Computed values

Calculations on Lu4Sr2BaO9 [R3, No. 146] with r²SCAN yield an E_f of -3.54 eV/atom.
Calculations on Ca2PbSrBa4Se6S2 [P1, No. 1] with GGA-PBEsol yield an E_f of -1.87 eV/atom.
With vdW-DF-C09, we obtain for RhTa2Zr2 [I4/mmm, No. 139] (remark: doubtful: it includes the strain energy of another functional's geometry) an E_f of -0.33 eV/atom.
Calculations on HgZnCd4Te6 [P1, No. 1] with HSE yield an E_f of -0.53 eV/atom.
Calculations on CrRbSe2 [P-3m1, No. 164] with r²SCAN yield an E_f of -1.07 eV/atom.
With GGA-PBEsol, we obtain for CdLiKO2 [C2/m, No. 12] an E_f of -1.37 eV/atom.
With HSE, we obtain for AuCuCs2I6 [I4/mmm, No. 139] an E_f of -0.90 eV/atom.
Calculations on Ti3S2SeTe3 [R3, No. 146] with HSE06+D3(BJ) (remark: doubtful: it includes the strain energy of another functional's geometry) yield an E_f of -1.13 eV/atom.
With r²SCAN, we obtain for TbOCl [P4/nmm] an E_f of -3.43 eV/atom. Experimentally, it has a formation enthalpy of -981.8 kJ/mol (powder, average of published experimental values).
Calculations on CsPo [P63/mmc, No. 194] with r²SCAN+rVV10 (remark: doubtful: it includes the strain energy of another functional's geometry) yield an E_f of -0.91 eV/atom.
With GGA-PBEsol, we obtain for AlCoY2 [P4/mmm, No. 123] an E_f of -0.27 eV/atom.
With MACE-MPA-0 (machine-learned potential), we obtain for Zr4CuC2N [R-3m] an E_f of -0.93 eV/atom.
Calculations on In4AsPSb2 [I-4] with GGA-PBEsol yield an E_f of -0.12 eV/atom.
With HSE, we obtain for Mg2Cd8SeSTe8 [P1, No. 1] an E_f of -0.71 eV/atom.
With r²SCAN, we obtain for Zn3CdSe3Te [Imm2, No. 44] an E_f of -0.73 eV/atom.
With GGA-PBEsol, we obtain for Zr3PAs [Cmcm, No. 63] an E_f of -1.04 eV/atom.
With r²SCAN, we obtain for GaCrNbC [P63mc, No. 186] an E_f of -0.29 eV/atom.
Calculations on WIrO4 [I41md, No. 109] with SCAN (remark: doubtful: it includes the strain energy of another functional's geometry) yield an E_f of -1.45 eV/atom.
With GGA-PBEsol, we obtain for Ta2Nb2As3P5 [P1] an E_f of -0.69 eV/atom.
Calculations on GaNi3Mn [C2/c, No. 15] with PET-OMat-S (machine-learned potential) yield an E_f of -0.25 eV/atom.
With SevenNet-0 (machine-learned potential), we obtain for Ti2Nb3N5 [I4/mmm] an E_f of -1.29 eV/atom.
With r²SCAN+D3(BJ), we obtain for W3Ta2S8Se2 [Cm, No. 8] an E_f of -1.04 eV/atom.
Calculations on Al3Ru [P42/mnm, No. 136] with GGA-PBEsol yield an E_f of -0.46 eV/atom.
With HSE, we obtain for HfZrAsP [P-6m2] (remark: doubtful: it includes the strain energy of another functional's geometry) an E_f of -1.44 eV/atom.